Simulation summary

## AlGaN₂ (#12)
DFT-PBEsol results
atomic volume: 9 Å^3/atom

## TiSi₂ (#225)
PET-OMat-S (machine-learned potential) results
atomic volume: 17 Å^3/atom
experiment: TiSi2 (Fddd): volume = 14.14 Å³/atom (diffraction)

## TiNiLa₂O₆ (#123), at p = 6 GPa
DFT-PBEsol results
atomic volume: 11 Å^3/atom

## ScYSi₂O₇ (#5)
PET-OMat-S (machine-learned potential) results
atomic volume: 12 Å^3/atom

## Ruddlesden–Popper Nb₂SrLi₂O₇ (#139)
DFT-PBEsol results
atomic volume: 12 Å^3/atom
experiment: volume = 11.76 Å³/atom (diffraction)

## Al₂YLaO₆ (#121), (001) in-plane biaxial strain of +1.6%
DFT-PBEsol results
atomic volume: 11 Å^3/atom

## Cd3HgS4 (Pm)
PBE+D4 results
atomic volume: 26 Å^3/atom

## wurtzite ZnS (#186)
revPBE results
atomic volume: 21 Å^3/atom
experiment: volume = 19.81 Å³/atom (diffraction)

## In2Al2P3Sb (Amm2)
PET-OMat-S (machine-learned potential) results
atomic volume: 26 Å^3/atom

## Ag₄Li₂O₃ (#164)
DFT (LDA) results
atomic volume: 12 Å^3/atom

## WZ InAs
DFT-PBE results
atomic volume: 29 Å^3/atom
experiment: InAs (F-43m): volume = 27.79 Å³/atom (diffraction)

## Ga2AlBN4 (Pm)
DFT-PBE results
atomic volume: 10 Å^3/atom

## Ga3AlO6 (Cm), -1% uniaxial strain along [010]
DFT-PBEsol results
atomic volume: 10 Å^3/atom

## Ni₂PtFe (#51), +1.2% uniaxial strain parallel to [100]
EAM (force field) results
atomic volume: 12 Å^3/atom

## Au₆CSi₂ (#189)
DFT-PBEsol results
atomic volume: 16 Å^3/atom

## Li6MnCl8 (Fm-3m)
PET-OMat-S (machine-learned potential) results
atomic volume: 18 Å^3/atom

## NbTi₅C₃N₃ (#8), -1.6% uniaxial strain parallel to [100]
GFN1-xTB (tight binding) results
atomic volume: 9 Å^3/atom

## Pb₂SeTe (#156)
DFT-PBE results
atomic volume: 41 Å^3/atom

## 1T-TiSe2 (P-3m1), +2% biaxial strain in the (0001) plane
DFT (LDA) results
atomic volume: 21 Å^3/atom
experiment: unstrained TiSe2 (P-3m1): volume = 21.60 Å³/atom (diffraction)

## GaEu₂KP₂ (#72)
PBE+U results
atomic volume: 27 Å^3/atom

## Ga₂InP₂Sb (#44)
DFT-PBEsol results
atomic volume: 24 Å^3/atom

## Ti₂ZrSr₃O₉ (#123)
rigid-ion Morse (force field) results
atomic volume: 13 Å^3/atom

## Ta3NbO10 (Cm), +0.75% biaxial strain in the (100) plane
PET-OMat-S (machine-learned potential) results
atomic volume: 14 Å^3/atom

## PdFe₃ (#12)
MACE-MPA-0 (machine-learned potential) results
atomic volume: 13 Å^3/atom
experiment: PdFe3 (Pm-3m): volume = 13.91 Å³/atom (diffraction)